- KCsS (space group R-3m): PET-OMAD-S (machine-learned potential) wavenumber of the lowest-lying optical phonon at the Brillouin zone centre (negative if imaginary) 46.43 cm⁻¹, average lattice thermal conductivity at 300 K 0.908 W/m·K, phonon thermal conductivity κ_ph in the plane normal to c at 300 K 0.957 W/m·K, c-axis lattice thermal conductivity at 300 K 0.811 W/m·K, mean phonon thermal conductivity κ_ph at 300 K, excluding phonon-isotope scattering 0.909 W/m·K
- BiInS2 (space group C2/m): HSE06 average DOS within approximately ±0.4 eV of the Fermi level 0.125 states/eV per atom
- Au5Cr (space group Cmmm), -0.75% equibiaxial strain in (001): HSE06 calculated energy gap 0.00 eV
- Zn2AgAu2Ca (space group P-3m1): MACE-MPA-0 (machine-learned potential) Hill shear modulus 23.09 GPa, aggregate Young's modulus Y (VRH) 61.01 GPa, elastic stiffness c11 116.8 GPa, elastic stiffness c12 64.71 GPa, elastic stiffness c13 38.04 GPa, elastic stiffness c33 54.53 GPa
- ScCsGeBr3Cl3 (space group P1), cell parameters taken from RbScGeBr3Cl3: r2SCAN ⟨d_NN⟩ 2.643 Å, ⟨d_NN⟩ (Cs site, 6-fold coordination) 3.447 Å
- VHf2Si2Ge (space group Cmmm): N12 heat of formation -0.56 eV per atom
- Ga3TlTe4S4 (space group P1): r2SCAN heat of formation -0.10 eV per atom
- TaNO (space group I41md), +0.75% equibiaxial strain in (001): LDA calculated energy gap 1.36 eV [expt.: TaNO (phase not stated): band gap 2.4 eV (n-type)]
- ZnGePAs (space group R3m): PET-OMat-S (machine-learned potential) wavenumber of the lowest-lying optical phonon at the Brillouin zone centre (negative if imaginary) 63.42 cm⁻¹
- pyrochlore cadmium pyroantimonate: r2SCAN+D3(BJ)-ATM atomic volume 12.3 Å³ per atom
- PtMo3Nb4 (space group Pmmm): r2SCAN unit cell dimension a 3.260 Å, lattice constant b 4.555 Å, cell parameter along the c axis 8.991 Å, density 10.63 g/cc, ⟨d_NN⟩ 2.749 Å, average nearest-neighbor distance around Nb (CN = 8) 2.789 Å
- Zn2Ni3Ti (space group P4/mmm): PBEsol+SOC average DOS within approximately ±0.2 eV of the Fermi level 0.683 states/eV per atom
- ZnBe3RbPAs2 (space group Pmm2): PET-OMAD-S (machine-learned potential) heat of formation -0.27 eV per atom
- Cu3Ga2ScO6 (space group C2/m): PBEsol0 (remark: doubtful: it includes the strain energy of another functional's geometry) mixing energy relative to ScCuO2 and GaCuO2 in the R-3m structure 26.29 meV per atom
- CaTe (space group P63/mmc), at 1.5 GPa, started as NiAs type: QSGW calculated energy gap 3.39 eV [expt.: CaTe (Fm-3m) at ambient pressure: optical gap 4.1 eV]
- Ag2CuAl (space group P4mm): MS-B86bl average DOS within approximately ±0.2 eV of the Fermi level 0.257 states/eV per atom, mean carrier speed at the Fermi energy 11.09 10⁵ m/s